First-principles data

Calculations on the (100) surface of BaCdPF (P4/nmm) (4.3 Å film) with HSE06@PBE yield a computed min. direct gap of 1.527 eV.
As measured, bulk KO3Cl (P21/m) has a band gap of 8.0 eV (reflection and photoemission yield spectra). Calculations on the KO3Cl phase II(11-20) surface (film thickness 11.4 Å) with LAK yield a computed min. direct gap of 5.962 eV.
With LDA, we obtain for the In2CS(11-20) surface (R3m, no. 160) (film thickness 5.8 Å) a computed min. direct gap of 0.345 eV.
With HSE06@PBE, we obtain for the ordered Ga0.5Al0.5N(100) surface (Pmn21, no. 31) (film thickness 9.5 Å) a computed min. direct gap of 3.592 eV.